First-principles data

PET-OMat-S (machine-learned potential) predicts that TiCoAl (P-62m) has a V/N of 14 Å³ per atom.
r2SCAN+D3(BJ)-ATM predicts that C substituting for N (site 8 of 8) in Hf2Zr5TaN8 (P1) (1 in 16) has a DOS within ~0.4 eV of E_F of 0.258 states/eV per atom.
r2SCAN meta-GGA gives a neutral Sr vacancy in Sr3Ca3As4P2 (P-62m) (36-atom simulation cell, with respect to the elemental phases) a formation energy of 4.5 eV.
PBEsol+DMFT gives Fe2Pd6Cu (Fmmm) a largest lasting magnetic moment of any d shell in the paramagnetic regime of 2.938 μ_B and a largest instantaneous d-shell moment m_inst of 3.055 μ_B.
HSE06 hybrid DFT predicts that the Sc4HfAl2 (10-11) surface (R-3m) (t_film = 12.3 Å) (remark: doubtful: it includes the strain energy of another functional's geometry) has a surface formation energy of 1.5 J/m2.
DFT (PBEsol) gives Co4Ga3Ge (P4/mmm) a DOS within ~0.2 eV of E_F of 0.553 states/eV per atom, a spin polarisation in the vicinity of the Fermi level of 32.93 %, a shear modulus (VRH average) of 62.64 GPa, an E_VRH of 169.6 GPa, an elastic stiffness constant C11 of 247.4 GPa and an elastic stiffness constant C12 of 169.3 GPa.
r2SCAN meta-GGA predicts that the WRu3 (100) surface (I4/mmm) (t_film = 7.6 Å) has a workfunction of 4.7 eV.
MS-B86bl gives a neutral O vacancy in Ba2ScBiO6 (Fm-3m) (30 atoms per supercell) a calculated widest band gap in the vicinity of the Fermi level of 1.793 eV and a calculated occupied-unoccupied gap of 1.793 eV.
HISS gives the (11-20) surface of Sr3SSe2 (P-3m1) (10.8 Å film) a calculated bandgap energy of 2.9 eV.
DFT (PBEsol) gives BaSrSnS4 (P21/m) an E_f of -1.4 eV atom⁻¹.
r2SCAN meta-GGA gives neutral interstitial Ba in Ba2IrO6 (Fm-3m) (72 atoms per supercell) a maximum change in position of a host atom of 1.319 Å.
SOGGA gives the U2Fe2Sn (100) surface (P4/mbm) (t_film = 3.6 Å) (remark: doubtful: it includes the strain energy of another functional's geometry) a surface formation energy of 2.1 J/m2.
DFT (PBEsol) predicts that the Au2SnBi (100) surface (Pmmn) (t_film = 8.8 Å) has a workfunction of 4.4 eV.
MVS gives corundum-type Ti2O3 (R-3c) a DOS within ~0.2 eV of E_F of 0.477 states/eV per atom.
DFT (PBEsol) predicts that a (10-10) film of Mn3Ga (about 9 Å thick) (remark: not the ground state; doubtful: the cells may be in different spin or electronic states, so their differences needn't come from the stated change) has an average nearest-neighbor distance ⟨d_NN⟩ of 2.463 Å and a vertical height h between the lowest and highest atoms of 7.526 Å.
HSE06 hybrid DFT predicts that the (110) surface of Ag3CuAl2 (P4mm) (4.3 Å film) has a workfunction of 4.2 eV.
HSE06 hybrid DFT predicts that Pd substituting for Rh in BaRh2In9 (P6/mmm) (1 in 4) has an energy of substitution of 0.5 eV.
AM05 gives Ge-site In in YGeS (I4/mmm) (1-in-10 replacement) a DOS within ~0.4 eV of E_F of 0.370 states/eV per atom.
DFT (PBEsol) gives Pd2Ni2Zn3 (R-3m) a wavenumber of the lowest-lying optical phonon at the Brillouin zone centre (negative if imaginary) of 93.65 cm^-1.
DFT-LDA predicts that Cu-site Au in Ir4CuAl5 (P4/mmm) (1-in-4 replacement) has a DOS within ~0.4 eV of E_F of 0.250 states/eV per atom.
HSE06+D3(BJ) gives a 2D form of AsP (P2/m) (layer number N = 1) a calculated bandgap energy of 2.5 eV. Experiment gives bulk AsP (alloy, Cmce) a band gap of 0.23 eV (FTIR absorption).
r2SCAN meta-GGA predicts that a neutral O vacancy in SrCoSeO6 (P312) (27-atom cell) has an average outward displacement of the defect's nearest neighbors of 0.253 Å and a maximum change in position of a host atom of 0.317 Å.
HSE06 hybrid DFT gives the TaAl (101) surface (I4_1/amd) (t_film = 10.7 Å) a calculated bandgap energy of 0.0 eV. In the lab, bulk TaAl (phase not stated) shows a band gap of 0 eV (metallic, no gap).
DFT (PBEsol) gives a (110) film of InMnI3 (about 8 Å thick (on the ordered crystal's own axes), with Br for the outermost I) a VBM depth below vacuum of 5.6 eV.
DFT (PBEsol) predicts that CdGa4Bi4S (R3m) has a V/N of 30 Å³ per atom.
r2SCAN meta-GGA predicts that the Fr3As (0001) surface (P6_3/mmc) (t_film = 17.0 Å) (remark: doubtful) has a workfunction of 1.6 eV.
r2SCAN meta-GGA gives In2Ga2Al3Sb7 (P1) an a-axis length of 4.433 Å, a b-axis length of 7.670 Å and a lattice parameter c of 13.31 Å.
PET-OMat-S (machine-learned potential) gives UNI (P4/nmm) (remark: doubtful: it includes the strain energy of another functional's geometry) an E_f of -1.4 eV atom⁻¹.
AM05 predicts that VAgAl2 (P4/mmm) has a DOS within ~0.4 eV of E_F of 0.508 states/eV per atom.
r2SCAN meta-GGA gives K2Sn3Te5 (C2/m) an E_f of -0.6 eV atom⁻¹.
DFT (PBEsol) gives the Zr5VRu4 (110) surface (P4/mmm) (t_film = 4.6 Å) (remark: not the ground state; doubtful) an average nearest-neighbor distance ⟨d_NN⟩ of 2.607 Å, a separation of the film's two opposite outermost atomic planes of 2.365 Å and a separation of the closest pair of atoms of 2.588 Å.
HSE06 hybrid DFT gives Sc4CSe2S (Cmmm) an E_f of -1.6 eV atom⁻¹.